{"formula": "Al₃Co", "sg": "Pm-3m", "xc": "r²SCAN", "remark": "doubtful: it includes the strain energy of another functional's geometry", "E_f [eV per atom]": -0.19, "measured": "Al3Co (phase not stated): formation enthalpy = -36.4 kcal/mol, or -0.395 eV/atom (298 K)"}
{"formula": "ordered Sn₀.₅Si₀.₅O₂", "sg": "Pc", "case": "biaxially strained by -2% in the (001) plane", "xc": "LDA", "conduction-band effective mass [mₑ]": 0.56}
{"formula": "SrSnS₃", "sg": "Pnma", "case": "[100] axis strained uniaxially by +4.5%", "xc": "GGA-PBEsol", "computed band-gap energy [eV]": 0.90}
{"formula": "zinc tin nitride", "sg": "P-6m2", "xc": "optB88-vdW", "E_f [eV per atom]": 0.63}
{"formula": "VNiF", "sg": "R3m", "case": "biaxially strained by -1.5% in the (0001) plane", "xc": "GGA-PBE", "cell volume per atom [Å^3/atom]": 11.3}
{"formula": "ZnAl2O4 spinel", "sg": "Fd-3m", "case": "+2.25% uniaxial strain along [111], other dimensions held", "xc": "HSE06@PBE", "computed band-gap energy [eV]": 5.64}
{"formula": "CdZnTe2", "sg": "P3m1", "case": "at 6 GPa", "xc": "GGA-PBE", "conduction-band effective mass [mₑ]": 0.10}
{"formula": "CsCl-type caesium hydride", "xc": "HSE", "computed minimum vertical band gap [eV]": 3.711, "measured": "CsH (Fm-3m): band gap = 4.4 eV (at zero pressure)"}
{"formula": "Pb₄MgSe₃Te₂", "sg": "R3m", "xc": "GFN1-xTB (tight binding)", "lowest zone-center optical phonon frequency (negative if imaginary) [cm-1]": 39.96}
{"formula": "fcc elemental tin", "xc": "LDA", "cell volume per atom [Å^3/atom]": 25.8, "measured": "Sn (I41/amd): volume = 27.05 Å³/atom (diffraction)"}
{"formula": "BaPbTi₂O₆", "sg": "P4mm", "xc": "GGA-PBEsol", "cell volume per atom [Å^3/atom]": 12.5}
{"formula": "HfZr₂NbN₄", "sg": "R3m", "case": "[0001] axis strained uniaxially by +0.75%", "xc": "GGA-PBEsol", "unit-cell parameter a [Å]": 3.173, "c lattice constant [Å]": 31.32, "density ρ [g/cm^3]": 9.303, "mean nearest-neighbor separation [Å]": 2.235, "shortest Nb–X distance (X in the first shell) [Å]": 2.216, "longest Nb–neighbour distance in the first coordination sphere [Å]": 2.244}
{"formula": "zirconium(III) nitride", "sg": "P6₃/mmc", "case": "relaxed from P-3m1", "xc": "GGA-PBEsol", "remark": "doubtful", "average band velocity magnitude at E_F [10⁵ m/s]": 4.744}
{"formula": "ordered Sn₀.₇₅Si₀.₂₅", "sg": "P3m1", "xc": "GGA-PBE", "density ρ [g/cm^3]": 4.965, "mean nearest-neighbor separation [Å]": 2.697, "unit-cell parameter a [Å]": 4.476, "c lattice constant [Å]": 7.407, "⟨d⟩ from the Sn site to its 4 NNs [Å]": 2.778}
{"formula": "ordered W₀.₅Mo₀.₅Te₂", "sg": "P-6m2", "xc": "r2SCAN+rVV10", "elastic stiffness coefficient c33 [GPa]": 43.81, "elastic stiffness coefficient c44 [GPa]": 18.79, "polycrystalline Poisson's ratio ν (Hill average)": 0.194}
{"formula": "Tl2As2SnS6", "sg": "P-3", "xc": "GGA-PBEsol", "computed band-gap energy [eV]": 0.95, "measured": "band gap = 1.68 eV (powder, diffuse reflectance)"}
{"formula": "TiVSi₂", "sg": "Pmmm", "xc": "PET-OMat-S (machine-learned potential)", "cell volume per atom [Å^3/atom]": 13.8}
{"formula": "AlBP₂", "sg": "P3m1", "case": "biaxially strained by +2% in the (0001) plane", "xc": "r²SCAN", "cell volume per atom [Å^3/atom]": 16.5}
{"formula": "Ca₂ZrPbO₆", "sg": "P4/mmm", "xc": "LDA", "cell volume per atom [Å^3/atom]": 14.0}
{"formula": "Ba₂ZrNbO₆", "sg": "P4/mmm", "xc": "MACE-MPA-0 (machine-learned potential)", "elastic stiffness coefficient c44 [GPa]": 63.70, "polycrystalline Poisson's ratio ν (Hill average)": 0.283, "polycrystalline longitudinal sound velocity [km s⁻¹]": 6.403, "transverse elastic wave velocity in the polycrystal [km s⁻¹]": 3.525, "elastic Debye temperature θ_D [K]": 475.7}
{"formula": "ordered GaAs₀.₂₅P₀.₇₅", "sg": "P-43m", "xc": "GGA-PBE", "remark": "without LO-TO splitting", "highest optical phonon frequency at Γ [cm-1]": 338}
{"formula": "Zn3N2O8", "sg": "P21/c", "xc": "GGA-PBEsol", "conduction-band effective mass [mₑ]": 0.40}
{"formula": "ThZn2", "sg": "P6/mmm", "case": "+3.6% shear strain between [1-100] and [11-20]", "xc": "PET-MAD-S 1.6 (machine-learned potential)", "remark": "without LO-TO splitting", "highest optical phonon frequency at Γ [cm-1]": 180}
{"formula": "SrAlGeH", "sg": "P3m1", "xc": "HSE06@PBE", "computed band-gap energy [eV]": 1.07}